First-principles data

With DFT (PBEsol), we obtain for zirconium tantalum titanium silicide (ZrTaTi2Si4) [#25] (at 3 GPa) a density of states within about 0.2 eV of the Fermi level of 0.544 states/eV per atom.

In experiments on ZnSiO3 (C2/c), the volume is 11.05 Å³/atom (diffraction). With SevenNet-0 (machine-learned potential), we obtain for zinc metasilicate [#72] (started as C2/c) a volume of 14.4 Å³ per atom.

Calculations on O4SiSn [#216] (at 1 GPa) with DFT (PBEsol) yield a mean electron effective mass of 0.48 electron masses.

Calculations on LaNbO4 [I41/a] with DFT (PBE) (remark: doubtful) yield a mean electron effective mass of 3.40 electron masses.